Benchmark for EuPSe3 (P21/c)

Volume
- calculated, PBE: 26.77 Å³/atom
- calculated, r2SCAN: 26.53 Å³/atom
- calculated, r²SCAN+rVV10: 25.76 Å³/atom
- lab: 26.50 Å³/atom (diffraction)